tetragonal ordered Ba0.5Sr0.5Si2 (I-4m2, #119) ((001) biaxial strain, ε = +0.75%) was studied in DFT (PBEsol), where its volume per atom equals 23.8 Å³/atom.

Within SevenNet-l3i5 (machine-learned potential), δ-Al3Ni2 is found to have a volume per atom of 13.8 Å³/atom.

Experiment gives KBr (Fm-3m) a shear modulus of 7.8 GPa (polycrystal, 298 K). Experiment gives KBr (cubic, Fm-3m) a Young's modulus of 26.9 GPa (single crystal). cubic KBr (Pm-3m, #221) was studied in DFT (PBEsol), where its directionally averaged hole effective mass (harmonic mean) equals 1.021 mₑ, its modulus of rigidity (Hill average) equals 9.74 GPa, its VRH Young's modulus equals 24.89 GPa, its C11 equals 44.57 GPa and its C12 equals 5.74 GPa.

Within TASK, orthorhombic PbHfSi2O8 (Imm2, #44) is found to have a conduction-band effective mass of 0.35 mₑ.

cubic SrCo3Sn4O12 (Im-3, #204) was studied in PBE+U, where its ΔE_f equals -1.95 eV/atom.

tetragonal HfZrGe2O8 (P-4m2, #115) (constrained to the HfZrTi2O8 lattice) was studied in DFT (PBEsol) (remark: without LO-TO splitting), where its highest Γ-point phonon frequency equals 693 cm⁻¹.

In experiments on SbSI (Pnma), a = 8.52, b = 4.1, c = 10.13 Å (diffraction, on the paper's own axes). In experiments on unstrained SbSI (Pnma), the density is 5.33 g/cm³ (308 K, X-ray). Within PBE+D3(BJ), SbSI (Pnma) (+2.25% uniaxial strain along [001]) is found to have a unit-cell edge length a of 8.394 Å, a unit-cell edge length b of 4.037 Å, a lattice constant c of 10.33 Å, a ρ of 5.328 g/cm3, a nearest-neighbor distance averaged over all atoms of 2.715 Å and a minimum first-shell distance around Sb of 2.509 Å.

Within HSE06@PBE, monoclinic B6N5P (Cm, #8) ((001) biaxial strain, ε = -2.4%) is found to have a computed E_g of 1.71 eV.

orthorhombic BaSrRu2O6 (Imm2, #44) (at a pressure of 20 GPa) was studied in r2SCAN meta-GGA, where its density of states within about 0.2 eV of the Fermi energy equals 0.232 states/eV per atom, its DOS spin polarization near E_F equals -80.77 % and its highest spin moment of any atom equals 1.381 μB.

Within DFT (PBE), rhombohedral La2CaMoO6 (R-3, #148) is found to have a volume per atom of 14.4 Å³/atom.

Within DFT (PBE), rhombohedral Ni2Ti2N3F3 (R3, #146) ((0001) biaxial strain, ε = -2%) is found to have a net magnetic moment μ of 0.40 μB per atom.

monoclinic Tl4Ga4SSe7 (Pm, #6) was studied in PET-MAD-S 1.6+D3(BJ) (machine-learned potential) (remark: without LO-TO splitting), where its highest Γ-point phonon frequency equals 277 cm⁻¹.

orthorhombic Sc2AuZnGe2 (Pmm2, #25) was studied in DFT (PBE) (remark: doubtful: it includes the strain energy of another functional's geometry), where its ΔE_f equals -0.57 eV/atom.

monoclinic Hf4VCr2N7 (C2/m, #12) was studied in DFT (PBEsol) (remark: doubtful), where its net magnetic moment μ equals 0.48 μB per atom.

hexagonal GdGaGe (P-6m2, #187) was studied in DFT (PBEsol) (remark: doubtful), where its density of states within about 0.2 eV of the Fermi energy equals 0.272 states/eV per atom and its DOS spin polarization near E_F equals -3.77 %.

orthorhombic WVC2 (Pmm2, #25) was studied in DFT (PBEsol), where its distance from C to its farthest first-shell neighbor equals 2.165 Å.

NbTa2C3 (P-3m1) was studied in DFT (PBEsol), where its volume per atom equals 11.0 Å³/atom.

As measured, unstrained Te (hexagonal, P3121) has a band gap of 0.34 eV. Within revPBE, trigonal Te (P3_221, #154) (uniaxially strained by +2.4% along [0001]) (remark: doubtful: the gap is so narrow that the bands may be crossed or inverted) is found to have a computed E_g of 0.04 eV.

hexagonal TaVN2 (P-6m2, #187) was studied in PET-OMat-S (machine-learned potential), where its volume per atom equals 9.8 Å³/atom.

rhombohedral YAlO3 (R-3, #148) (at a pressure of 8 GPa) was studied in HSE06@PBE, where its computed E_g equals 6.68 eV.

Within SevenNet-0+D3(BJ) (machine-learned potential), Au2BrF (I41md) (remark: doubtful: it relaxed to a cell whose proportions differ from the given one's by over 8%) is found to have a lowest zone-centre optic mode frequency (negative when imaginary) of 41.74 cm⁻¹.

Within DFT-LDA, hexagonal Pd6Ge2Si (P-62m, #189) (P-62m-ordered, unlike-pair fraction 42%) is found to have a density of states within about 0.4 eV of the Fermi energy of 0.234 states/eV per atom.

Within DFT (PBEsol), cubic IrCoAl2 (Fm-3m, #225) is found to have a unit-cell edge length a of 5.848 Å, a ρ of 10.13 g/cm3, a nearest-neighbor distance averaged over all atoms of 2.532 Å, a minimum first-shell distance around Al of 2.532 Å and a distance from Al to its farthest first-shell neighbor of 2.532 Å.

Within PBEsol+D3, monoclinic Sr3Si2Sb4 (C2/c, #15) (remark: doubtful) is found to have a conduction-band effective mass of 0.46 mₑ.